{"compound": "triclinic Mo2Nb2S5Se3", "space_group": "P1", "system": "tellurium incorporated on the selenium sublattice (Te_Se) (site 1 of 3), sublattice concentration 1/6", "method": "r2SCAN+D3(BJ)", "density of states within about 0.4 eV of the Fermi level [states/eV per atom]": 0.544}
{"compound": "D022 Al3Ti", "system": "magnesium incorporated on the titanium sublattice (Mg_Ti), 20% Mg doping", "method": "rev-vdW-DF2", "density of states within about 0.4 eV of the Fermi level [states/eV per atom]": 0.403}
{"compound": "ZnSe", "space_group": "Fm-3m", "method": "WC+SOC", "density of states within about 0.4 eV of the Fermi level [states/eV per atom]": 0.372}
{"compound": "CaY3Ag4", "space_group": "P4/mmm", "method": "r2SCAN+SOC", "density of states within about 0.4 eV of the Fermi level [states/eV per atom]": 0.676}
{"compound": "rhombohedral Cu4Sc2YMg", "space_group": "R-3m", "method": "optPBE-vdW", "density of states within about 0.4 eV of the Fermi level [states/eV per atom]": 0.683}
{"compound": "monoclinic Pt8LaSr3", "space_group": "Cm", "method": "HISS", "density of states within about 0.4 eV of the Fermi level [states/eV per atom]": 0.503}
{"compound": "cubic InPd3", "space_group": "Pm-3m", "system": "rhenium incorporated on the palladium sublattice (Re_Pd), sublattice concentration 1/24", "method": "r²SCAN", "density of states within about 0.4 eV of the Fermi level [states/eV per atom]": 0.636}
{"compound": "tetragonal SnGaAg2Sr", "space_group": "I4mm", "system": "neutral strontium vacancy (V_Sr), supercell size: 25 atoms", "method": "r2SCAN+SOC", "density of states within about 0.4 eV of the Fermi level [states/eV per atom]": 0.442}
{"compound": "full-Heusler PbPd2Sc", "system": "bismuth incorporated on the lead sublattice (Bi_Pb), 12.5% Bi doping", "method": "r²SCAN", "density of states within about 0.4 eV of the Fermi level [states/eV per atom]": 0.452}
{"compound": "FeBiO4", "space_group": "I41md", "system": "neutral Bi vacancy, 36-atom cell", "method": "HSE06", "remark": "doubtful: the cells may be in different spin or electronic states, so their differences needn't come from the stated change", "density of states within about 0.4 eV of the Fermi level [states/eV per atom]": 0.034, "spin polarisation near the Fermi level [%]": -48.77, "net spin moment of the cell [μB]": 21, "largest spin moment on one atom [μB]": 3.552}
{"compound": "CsCl-type FeCo", "system": "tungsten incorporated on the cobalt sublattice (W_Co), sublattice concentration 1/16", "method": "PBEsol", "density of states within about 0.4 eV of the Fermi level [states/eV per atom]": 0.955, "spin polarisation near the Fermi level [%]": -54.96, "net spin moment of the cell [μB]": 67.5, "largest spin moment on one atom [μB]": 2.716}
{"compound": "Pd2Ge", "space_group": "P31m", "system": "Pb substituting for Ge (site 1 of 2), 1 in 9", "method": "LDA", "density of states within about 0.4 eV of the Fermi level [states/eV per atom]": 0.249}
{"compound": "orthorhombic Ga4Pt3IrLa2", "space_group": "C222", "system": "lead incorporated on the gallium sublattice (Pb_Ga) (site 2 of 3), sublattice concentration 1/12", "method": "MS-B86bl", "density of states within about 0.4 eV of the Fermi level [states/eV per atom]": 0.524}
{"compound": "LaYSbO2", "space_group": "I4mm", "system": "C substituting for O, 1 in 10", "method": "r²SCAN", "density of states within about 0.4 eV of the Fermi level [states/eV per atom]": 0.333}
{"compound": "Sc4SiTe3", "space_group": "I4/mmm", "system": "Ni substituting for Si, 1 in 4", "method": "r²SCAN", "density of states within about 0.4 eV of the Fermi level [states/eV per atom]": 0.425}
{"compound": "hexagonal VTa4N5", "space_group": "P-6m2", "system": "nickel incorporated on the vanadium sublattice (Ni_V), sublattice concentration 1/4", "method": "r²SCAN", "density of states within about 0.4 eV of the Fermi level [states/eV per atom]": 0.181, "spin polarisation near the Fermi level [%]": 31.67, "net spin moment of the cell [μB]": 3.287, "largest spin moment on one atom [μB]": 1.004}
{"compound": "trigonal RuMo7N8", "space_group": "P3m1", "system": "fluorine incorporated on the nitrogen sublattice (F_N) (site 4 of 4), sublattice concentration 1/16", "method": "HISS", "density of states within about 0.4 eV of the Fermi level [states/eV per atom]": 0.260}
{"compound": "orthorhombic AlGa2Hf2", "space_group": "Fdd2", "method": "AM05", "density of states within about 0.4 eV of the Fermi level [states/eV per atom]": 0.492}
{"compound": "tetragonal Al7Ba2Ge", "space_group": "P-4m2", "method": "PBEsol", "density of states within about 0.4 eV of the Fermi level [states/eV per atom]": 0.297}
{"compound": "V2TaNbO8", "space_group": "Immm", "method": "v2-sregTM", "density of states within about 0.4 eV of the Fermi level [states/eV per atom]": 0.409, "spin polarisation near the Fermi level [%]": 88.92, "largest spin moment on one atom [μB]": 1.728}
{"compound": "cubic Pb4Al4PdNi3", "space_group": "P-43m", "method": "PBEsol", "density of states within about 0.4 eV of the Fermi level [states/eV per atom]": 0.348}
{"compound": "Cu2HgSiSe2Te2", "space_group": "Fmm2", "system": "neutral Si vacancy, 32-atom cell", "method": "PBEsol", "density of states within about 0.4 eV of the Fermi level [states/eV per atom]": 0.445}
{"compound": "tetragonal Pd9Ti2Ge", "space_group": "P4/mmm", "method": "r2SCAN+D3(BJ)", "density of states within about 0.4 eV of the Fermi level [states/eV per atom]": 0.302}
{"compound": "MgYRh", "space_group": "Pnma", "system": "Zn substituting for Mg, 1 in 8", "method": "r2SCAN+SOC", "density of states within about 0.4 eV of the Fermi level [states/eV per atom]": 0.486}
{"compound": "Rh2PtNiAl4", "space_group": "R-3m", "system": "neutral Ni-on-Pt antisite, 32-atom cell", "method": "r²SCAN", "density of states within about 0.4 eV of the Fermi level [states/eV per atom]": 0.495}
{"compound": "tetragonal Pt8Sb", "space_group": "I4/mmm", "method": "MS1", "density of states within about 0.4 eV of the Fermi level [states/eV per atom]": 0.934}
{"compound": "ScPt5Si", "space_group": "P4/mmm", "method": "TM", "density of states within about 0.4 eV of the Fermi level [states/eV per atom]": 0.345}
{"compound": "delta-WN", "space_group": "P-6m2", "system": "Sr substituting for W, 1 in 18", "method": "r²SCAN", "density of states within about 0.4 eV of the Fermi level [states/eV per atom]": 0.358}
{"compound": "monoclinic ZrSi2", "space_group": "C2/c", "system": "gallium incorporated on the silicon sublattice (Ga_Si) (next to 2 Si and 6 Zr), sublattice concentration 1/20", "method": "HSE06", "density of states within about 0.4 eV of the Fermi level [states/eV per atom]": 0.178}
{"compound": "tetragonal Ga2Ru4ScHf5", "space_group": "I4/mmm", "method": "r²SCAN", "density of states within about 0.4 eV of the Fermi level [states/eV per atom]": 0.453, "shear modulus (Hill average) [GPa]": 73.33, "Young's modulus (Hill average) [GPa]": 191.4, "energy of mixing from Sc3Ru2Ga and Hf3Ru2Ga in the P4/mmm structure [meV/atom]": -17.76, "Poisson's ratio (Hill average)": 0.305, "longitudinal speed of sound in a polycrystal [km/s]": 4.687}
{"compound": "cubic Y4AsSe3", "space_group": "Pm-3m", "system": "lutetium incorporated on the yttrium sublattice (Lu_Y) (next to 2 As and 4 Se), sublattice concentration 1/16", "method": "OFR2", "density of states within about 0.4 eV of the Fermi level [states/eV per atom]": 0.436}
{"compound": "Fe2P-type FeMnP", "method": "rMS-RPBEl", "density of states within about 0.4 eV of the Fermi level [states/eV per atom]": 0.405, "spin polarisation near the Fermi level [%]": -30.09, "largest spin moment on one atom [μB]": 3.092, "experimental value": "FeMnP (Pnma): ordered moment 2.6 μB (for Mn)"}